DFT results

Co2La2O5 (C2/c) by HISS → calculated electronic band gap 3.1 eV
ordered Ga0.8Al0.2P0.2Sb0.8(11-20) surface (R3m), film thickness 4.2 Å by r²SCAN → calculated electronic band gap 1.5 eV
Rh3NbTi2 (P4/mmm), neutral rhodium-site vacancy (V_Rh) (14-fold site), 24-atom simulation cell, with respect to the elemental phases by r2SCAN+SOC (remark: doubtful: it includes the strain energy of another functional's geometry) → ΔE_f 2.2 eV
HfPd3 (R-3m), (0001) surface, 4.6 Å film by r2SCAN+D3(BJ) → vacuum work function 4.8 eV
tetragonal AgInSe2, Be replacing Ag, 1 of 8 replaced by HSE06 → calculated widest band gap in the vicinity of the Fermi level 0.875 eV, calculated HOMO-LUMO gap 0.000 eV [lab value: undoped AgInSe2 (I-42d): band gap 1.2 eV (powder, optical band gap)]
ScAsTe(010) surface (Pnma), film thickness 5.8 Å by r2SCAN+SOC → vacuum work function 4.7 eV
GaScMg(10-10) surface (P6_3/mmc), film thickness 4.1 Å by PBEsol → DOS within ~0.2 eV of E_F 1.227 states/eV per atom
Sn2YCa (P4/mmm) by PBEsol+D3(BJ) → enthalpy of formation -0.8 eV per atom